Calculated properties

formula; symmetry; method; remark; result; lab value
Hf₂MgN₃; P3̄m1; r2SCAN+rVV10; -; formation energy per atom -1.81 eV/atom; -
rubidium iodate (RbIO₃); R3m; r²SCAN; -; "D_calc 4.62 g/cc; decomposition energy (negative if stable) -115 meV/atom; atomization energy per atom 3.11 eV/atom"; density = 4.56 g/cm³
alpha-tin(II) selenide; Pnma; HSE; -; theoretical electronic band gap 0.36 eV; band gap = 0.88 eV (B29)
hexagonal zinc monoselenide; -; r2SCAN, for one domain at 0 K; -; magnitude of d_33 along [001] 0.4 pC/N; -
Ni₃Rb₂Se₄; Fmmm; r2SCAN+rVV10; -; atomic volume 24.0 A^3/atom; -
Cs₂GeTe₃; C2/m; r2SCAN+rVV10; -; atomic volume 44.0 A^3/atom; -
HgCrO4; P21/c; HSE; -; theoretical minimum direct energy gap 2.77 eV; -
ZnCa₂P₂; Cmc2₁; r²SCAN; -; formation energy per atom -1.16 eV/atom; -
BaSm2PdO5; P4/mbm; r²SCAN; 4f moments left out; magnetization M 0.00 Bohr magnetons per atom; -
BaMgO₄; I4₁/amd; r²SCAN; -; magnetization M 0.00 Bohr magnetons per atom; -
tetragonal barium carbodiimide; -; HSE; -; atomic volume 16.4 A^3/atom; -
SnYb; P4/mmm; r²SCAN; -; atomic volume 26.4 A^3/atom; volume = 27.06 Å³/atom (diffraction)
Al₂PbI₈; P2/c; r2SCAN+rVV10; -; formation energy per atom -0.75 eV/atom; -
Y2CH2; P-3m1; HSE06+D3; -; formation energy per atom -0.70 eV/atom; -
PdBe5; F-43m; GGA-PBEsol; -; temperature coefficient of the phonon-limited resistivity at 300 K 0.48 % per K; -
In₃Sr₃N; Cmcm; r2SCAN+rVV10; -; plasma frequency spread Δω_p (max − min) 5.46 eV; -
PtSbSe; R3; r²SCAN; -; magnetization M 0.00 Bohr magnetons per atom; -
Sn₂SeBr₂; R3̄m; rev-vdW-DF2; -; formation energy per atom -0.64 eV/atom; -
Ca₂Ba₂P₂O; I4/mmm; r2SCAN+rVV10; -; formation energy per atom -1.94 eV/atom; -
ZnSrH₄; Cmc2₁; r²SCAN; -; theoretical electronic band gap 1.80 eV; -
TeCl2F2; P-3; r2SCAN+D4; -; "Cl EFG V_zz 27.78 10²¹ V/m²; chlorine quadrupole asymmetry parameter 0.05; ν_NQR(³⁵Cl) 27.45 MHz; ³⁵Cl NQCC 54.88 MHz"; -
MgCs₃H₄F; I4/mcm; r²SCAN; -; atomic volume 23.4 A^3/atom; -
Th₂SbN₂; I4/mmm; r2SCAN+rVV10; -; magnetization M 0.00 Bohr magnetons per atom; -
SrCaN; R3m; r²SCAN; -; atomic volume 26.7 A^3/atom; -